{"formula": "PtSnGe", "sg": "F-43m, #216", "xc": "MS0", "electronic density of states near the Fermi level (within about 0.2 eV) [states/eV per atom]": 0.352, "average electron speed at the Fermi level [10⁵ m/s]": 8.475}
{"formula": "Mg2AuN", "sg": "R3m", "xc": "mBEEF", "electronic density of states near the Fermi level (within about 0.2 eV) [states/eV per atom]": 0.120}
{"formula": "GaCuO2", "sg": "I-42d, #122", "xc": "EV93", "electronic density of states near the Fermi level (within about 0.2 eV) [states/eV per atom]": 0.540}
{"formula": "ordered Si0.75Ge0.25", "sg": "Fm-3m, #225", "case": "fixed Ga3Ge cell", "xc": "vdW-DF-cx", "remark": "doubtful: the k-mesh, or the interpolation on it, may be too coarse", "electronic density of states near the Fermi level (within about 0.2 eV) [states/eV per atom]": 0.490, "average electron speed at the Fermi level [10⁵ m/s]": 12.88}
{"formula": "Cu3Au-type CdPt3", "case": "biaxial ε∥ = -1.6%, (001) plane", "xc": "hybrid DFT (HSE06)", "electronic density of states near the Fermi level (within about 0.2 eV) [states/eV per atom]": 0.716, "average electron speed at the Fermi level [10⁵ m/s]": 5.397, "strain energy per atom [meV atom⁻¹]": 5.231, "average in-plane stress (σxx + σyy)/2 (tensile > 0) [GPa]": -3.313}
{"formula": "TaSi", "sg": "Pnma, #62", "case": "uniaxially strained by +1% along [001]", "xc": "DFT (PBEsol)", "electronic density of states near the Fermi level (within about 0.2 eV) [states/eV per atom]": 0.521, "strain energy per atom [meV atom⁻¹]": 1.527, "applied uniaxial stress (σ > 0 for tension) [GPa]": 3.235}
{"formula": "AgLa5", "sg": "P4/mmm, #123", "xc": "optB88-vdW", "electronic density of states near the Fermi level (within about 0.2 eV) [states/eV per atom]": 1.534, "VRH shear modulus G [GPa]": 14.82, "aggregate Young's modulus Y (VRH) [GPa]": 38.51, "stiffness matrix element C11 [GPa]": 54.69, "stiffness matrix element C12 [GPa]": 18.55, "stiffness matrix element C13 [GPa]": 26.83}
{"formula": "W3Ru2C2N3", "sg": "P-6m2, #187", "case": "fixed Nb2W3C2N3 cell", "xc": "DFT (LDA)", "electronic density of states near the Fermi level (within about 0.2 eV) [states/eV per atom]": 0.844}
{"formula": "CV2", "sg": "P-3m1, #164", "xc": "DFT (r2SCAN)", "electronic density of states near the Fermi level (within about 0.2 eV) [states/eV per atom]": 0.417, "average electron speed at the Fermi level [10⁵ m/s]": 2.468}
{"formula": "Pd5Rh", "sg": "P4/mmm, #123", "case": "-3% biaxial strain parallel to (100), zero out-of-plane strain", "xc": "hybrid DFT (HSE06)", "electronic density of states near the Fermi level (within about 0.2 eV) [states/eV per atom]": 1.018, "strain energy per atom [meV atom⁻¹]": 38.60, "average in-plane stress (σxx + σyy)/2 (tensile > 0) [GPa]": -15.17}
{"formula": "BaSrCu3O5", "sg": "Amm2", "xc": "WC", "electronic density of states near the Fermi level (within about 0.2 eV) [states/eV per atom]": 0.326}
{"formula": "CuRuHf2", "sg": "Fm-3m, #225", "case": "uniaxially strained by -1.6% along [110]", "xc": "WC", "electronic density of states near the Fermi level (within about 0.2 eV) [states/eV per atom]": 0.744, "average electron speed at the Fermi level [10⁵ m/s]": 3.706}
{"formula": "Zr4RhCu", "sg": "Cmmm", "case": "on the lattice of Ti4RhCu", "xc": "WC", "electronic density of states near the Fermi level (within about 0.2 eV) [states/eV per atom]": 0.444}
{"formula": "IrSrSi", "sg": "P4/nmm, #129", "xc": "MS-B86bl", "electronic density of states near the Fermi level (within about 0.2 eV) [states/eV per atom]": 0.514}
{"formula": "AlAgTa", "sg": "I4mm, #107", "case": "fixed TaPtAl cell", "xc": "HSE03", "electronic density of states near the Fermi level (within about 0.2 eV) [states/eV per atom]": 0.376, "average electron speed at the Fermi level [10⁵ m/s]": 5.227}
{"formula": "CdLa2", "sg": "Cmcm", "xc": "DFT (r2SCAN)", "electronic density of states near the Fermi level (within about 0.2 eV) [states/eV per atom]": 1.020, "VRH shear modulus G [GPa]": 17.37, "aggregate Young's modulus Y (VRH) [GPa]": 45.01, "Poisson's ratio from the Hill-averaged bulk and shear moduli": 0.295, "polycrystalline P-wave velocity [km/s]": 3.024, "polycrystalline transverse sound velocity [km/s]": 1.630}
{"formula": "SrMgCu2Zn2", "sg": "P-3m1", "xc": "hybrid DFT (HSE06)", "electronic density of states near the Fermi level (within about 0.2 eV) [states/eV per atom]": 0.374}
{"formula": "Y3Cu2Ag", "sg": "P4/mmm", "case": "on the lattice of Y3Au2Ag", "xc": "hybrid DFT (HSE06)", "electronic density of states near the Fermi level (within about 0.2 eV) [states/eV per atom]": 0.535}
{"formula": "Zr2NbC", "sg": "Cmcm, #63", "case": "biaxial ε∥ = +3%, (010) plane", "xc": "DFT (PBEsol)", "electronic density of states near the Fermi level (within about 0.2 eV) [states/eV per atom]": 0.978, "strain energy per atom [meV atom⁻¹]": 25.83, "average in-plane stress (σxx + σyy)/2 (tensile > 0) [GPa]": 7.840}
{"formula": "Ni2Sn3", "sg": "P-3m1", "xc": "DFT (LDA)", "electronic density of states near the Fermi level (within about 0.2 eV) [states/eV per atom]": 0.536}
{"formula": "IrCu2Ga", "sg": "P4/mmm", "xc": "BLYP", "electronic density of states near the Fermi level (within about 0.2 eV) [states/eV per atom]": 0.272, "average electron speed at the Fermi level [10⁵ m/s]": 6.414}
{"formula": "TaMo2", "sg": "P4/nmm", "xc": "DFT (r2SCAN)", "electronic density of states near the Fermi level (within about 0.2 eV) [states/eV per atom]": 0.399, "unscreened plasma energy averaged over polarisation directions [eV]": 6.429, "ħω_p,ab [eV]": 6.829, "Drude plasma frequency for light polarized along c [eV]": 5.543, "bulk resistivity × MFP, directional mean [10⁻¹⁶ Ω m²]": 10.21, "resistivity–mean free path product in the basal plane [10⁻¹⁶ Ω m²]": 9.157}
{"formula": "InHf2N", "sg": "R-3m, #166", "xc": "hybrid DFT (HSE06)", "electronic density of states near the Fermi level (within about 0.2 eV) [states/eV per atom]": 0.315, "average electron speed at the Fermi level [10⁵ m/s]": 5.375}
{"formula": "Pt2TiS2Se4", "sg": "P3m1, #156", "xc": "rVV10", "electronic density of states near the Fermi level (within about 0.2 eV) [states/eV per atom]": 0.261}
{"formula": "GaAuLi2", "sg": "F-43m, #216", "xc": "BEEF-vdW", "electronic density of states near the Fermi level (within about 0.2 eV) [states/eV per atom]": 0.309, "average electron speed at the Fermi level [10⁵ m/s]": 10.04, "unscreened plasma energy averaged over polarisation directions [eV]": 7.377, "bulk resistivity × MFP, directional mean [10⁻¹⁶ Ω m²]": 9.390}
{"formula": "SrRuO3", "sg": "I4/mcm", "case": "-2% uniaxial strain along [001]", "xc": "hybrid DFT (HSE06)", "electronic density of states near the Fermi level (within about 0.2 eV) [states/eV per atom]": 0.188, "near-EF spin polarization [%]": -100, "largest on-site spin moment [μB]": 1.242, "strain energy per atom [meV atom⁻¹]": 4.040, "applied uniaxial stress (σ > 0 for tension) [GPa]": -5.184, "experiment": "unstrained SrRuO3 (Pnma): ordered moment 1.4 μB (for Ru, neutron powder diffraction)"}
{"formula": "ordered Hf0.2Zr0.8", "sg": "Immm, #71", "case": "biaxial ε∥ = -1%, (010) plane", "xc": "hybrid DFT (HSE06)", "electronic density of states near the Fermi level (within about 0.2 eV) [states/eV per atom]": 0.596, "strain energy per atom [meV atom⁻¹]": 3.217, "average in-plane stress (σxx + σyy)/2 (tensile > 0) [GPa]": -2.226}
{"formula": "GaBNSb", "sg": "P3m1, #156", "case": "biaxial ε∥ = +1.2%, (0001) plane", "xc": "hybrid DFT (HSE06)", "electronic density of states near the Fermi level (within about 0.2 eV) [states/eV per atom]": 0.092}
{"formula": "Cu4InLi", "sg": "F-43m, #216", "xc": "hybrid DFT (HSE06)", "electronic density of states near the Fermi level (within about 0.2 eV) [states/eV per atom]": 0.349}
{"formula": "L1₂-ordered AgPt3", "case": "uniaxially strained by +0.8% along [001]", "xc": "LAK", "remark": "doubtful", "electronic density of states near the Fermi level (within about 0.2 eV) [states/eV per atom]": 0.946}
{"formula": "Pt2CdCu", "sg": "P4mm", "xc": "hybrid DFT (HSE06)", "electronic density of states near the Fermi level (within about 0.2 eV) [states/eV per atom]": 0.334, "average electron speed at the Fermi level [10⁵ m/s]": 9.571}
{"formula": "Ga2Al2PBi3", "sg": "R3m, #160", "case": "fixed Ga2Al2PSb3 cell", "xc": "hybrid DFT (HSE06)", "electronic density of states near the Fermi level (within about 0.2 eV) [states/eV per atom]": 0.044}